{"formula": "WNbSiC3", "sg": "P3m1", "case": "-1.6% biaxial strain parallel to (10-10)", "xc": "hybrid DFT (HSE06)", "computed band gap [eV]": 0.00}
{"formula": "Rb2NaRhH6", "sg": "P-3m1", "xc": "hybrid DFT (HSE06)", "computed band gap [eV]": 4.46}
{"formula": "W5S6Se4", "sg": "Cm", "xc": "rVV10", "computed band gap [eV]": 0.95}
{"formula": "Cd3Be2S4Se", "sg": "R3m", "xc": "hybrid DFT (HSE06)", "computed band gap [eV]": 1.74}
{"formula": "AlAgTeSe", "sg": "I2_12_12_1", "xc": "DSH", "computed band gap [eV]": 2.45}
{"formula": "Mn3CdN", "sg": "Pm-3m", "case": "on the lattice of Mn3ZnN", "xc": "hybrid DFT (HSE06)", "computed band gap [eV]": 0.00}
{"formula": "CaYIr2Ga", "sg": "Imm2", "case": "+3% shear strain between [001] and [100]", "xc": "hybrid DFT (HSE06)", "computed band gap [eV]": 0.00}
{"formula": "Cd2PbZnSe4", "sg": "I-42m", "xc": "B1WC", "computed band gap [eV]": 1.72}
{"formula": "AuLaSO2", "sg": "P2_1", "case": "-1.2% biaxial strain parallel to (001)", "xc": "hybrid DFT (HSE06)", "computed band gap [eV]": 2.28}
{"formula": "In5AsSb4", "sg": "R3m", "case": "at the lattice parameters of Ga5AsSb4", "xc": "hybrid DFT (HSE06)", "computed band gap [eV]": 0.35}
{"formula": "RhW2", "sg": "Fd-3m", "case": "at the lattice parameters of Cr2Rh", "xc": "DFT (r2SCAN)", "computed band gap [eV]": 0.00}
{"formula": "Ga2Cu2ZrSc", "sg": "P-6m2", "case": "at the lattice parameters of YZrCu2Ga2", "xc": "hybrid DFT (HSE06)", "computed band gap [eV]": 0.00}
{"formula": "AlGa5InSb7", "sg": "R3m", "xc": "r2SCAN+SOC", "computed band gap [eV]": 0.00}
{"formula": "SnAg5", "sg": "P-62m", "case": "+1% biaxial strain parallel to (0001)", "xc": "DFT (r2SCAN)", "computed band gap [eV]": 0.00}
{"formula": "AuCsO2", "sg": "C2/m", "xc": "optB86b-vdW", "computed band gap [eV]": 0.92}
{"formula": "AlPdAuZr", "sg": "F-43m", "xc": "DFT (r2SCAN)", "computed band gap [eV]": 0.00}
{"formula": "Al2MoTi3", "sg": "P4/mmm", "xc": "r2SCAN+rVV10", "computed band gap [eV]": 0.00}
{"formula": "AlAgMgCaS4", "sg": "I-4", "xc": "TPSSh", "computed band gap [eV]": 3.08}
{"formula": "RuTa2", "sg": "I4/mcm", "xc": "hybrid DFT (HSE06)", "computed band gap [eV]": 0.00}
{"formula": "Y2Se3", "sg": "Fddd", "case": "at the lattice parameters of Y2S3", "xc": "hybrid DFT (HSE06)", "computed band gap [eV]": 1.65}
{"formula": "CdHg5S4Te2", "sg": "P3m1", "case": "+1% uniaxial strain along [11-20]", "xc": "hybrid DFT (HSE06)", "computed band gap [eV]": 0.00}
{"formula": "scheelite-type BaWO4", "sg": "I41/a", "case": "-2% biaxial strain in the (001) plane", "xc": "evGW0@r2SCAN", "computed band gap [eV]": 7.39}
{"formula": "rhombohedral BN", "case": "-0.75% biaxial strain parallel to (0001)", "xc": "rev-vdW-DF2", "computed band gap [eV]": 4.09, "measured": "unstrained BN (3-layer polytype, R3m): optical gap 5.95 eV (8 K, micro-photoluminescence)"}
{"formula": "ZnTaHf", "sg": "Fmmm", "xc": "hybrid DFT (HSE06)", "computed band gap [eV]": 0.00}